First-principles data

We ran PBE+rVV10L on ordered Ge$_{0.375}$Si$_{0.625}$ (P3m1) and found that its cell volume per atom is 21 Å^3/atom.

We ran MACE-MPA-0 (machine-learned potential) on AuCuAl$_{4}$ (I422) (ε_[001] = +2%, uniaxial) and found that its cell volume per atom is 16 Å^3/atom.

When hcp Y is calculated with revPBE, the cell volume per atom is 34 Å^3/atom. When it is measured, the volume is 33.79 Å³/atom (diffraction).

When ordered Cd$_{0.75}$Zn$_{0.25}$S (P3m1) (ε$_{biax}$ = +1.2% in the (0001) plane) is calculated with DFT (PBE), the cell volume per atom is 25 Å^3/atom.

We ran DFT (PBEsol) on ordered Ta$_{0.25}$Nb$_{0.75}$N (C2) and found that its cell volume per atom is 11 Å^3/atom.

When TaMo$_{3}$C$_{4}$ (Pm-3m) is calculated with AM05, the cell volume per atom is 10 Å^3/atom.

We ran PET-MAD-S 1.6 (machine-learned potential) on InAl3P4 (Pm) (at 1 GPa) and found that its cell volume per atom is 21 Å^3/atom.

When tetragonal perovskite BaTiO$_{3}$ (ε$_{biax}$ = +1% in the (110) plane) is calculated with MACE-MPA-0+D3(BJ) (machine-learned potential), the cell volume per atom is 13 Å^3/atom. Measurements on unstrained BaTiO3 (P4mm) find a volume of 12.81 Å³/atom (298 K, diffraction).

We ran DFT (PBE) on InGaPAs (C2) (C2-ordered) and found that its cell volume per atom is 25 Å^3/atom.

When zinc-blende Si$_{0.5}$Ge$_{0.5}$ (ε$_{biax}$ = +3.6% in the (110) plane) is calculated with DFT (PBEsol), the cell volume per atom is 22 Å^3/atom.

We ran DFT (PBEsol) on La4PdGe8 (Pmm2) (at 5 GPa) and found that its cell volume per atom is 22 Å^3/atom.

When Ni$_{3}$Sb (P6$_{3}$/mmc) is calculated with MACE-MPA-0 (machine-learned potential), the cell volume per atom is 13 Å^3/atom. In experiments on Ni3Sb (Pmmn), the volume is 13.02 Å³/atom (diffraction).

When Hf$_{2}$ZrTaN$_{4}$ (Cmmm) is calculated with PET-OMat-S (machine-learned potential), the cell volume per atom is 12 Å^3/atom.

When CsO$_{3}$Cl (Pnma) (ε$_{biax}$ = +2.4% in the (001) plane) is calculated with DFT (PBEsol), the cell volume per atom is 23 Å^3/atom. As measured, unstrained CsO3Cl (R3m) has a volume of 19.67 Å³/atom (298 K, diffraction).

We ran PW91 on α-quartz SiO$_{2}$ and found that its cell volume per atom is 13 Å^3/atom. Measurements on SiO2 (P3221) find a volume of 12.56 Å³/atom (298 K, diffraction).

We ran DFT-LDA on ZnS (P6$_{2}$22) and found that its cell volume per atom is 17 Å^3/atom. In the lab, ZnS (P63mc) shows a volume of 19.81 Å³/atom (diffraction).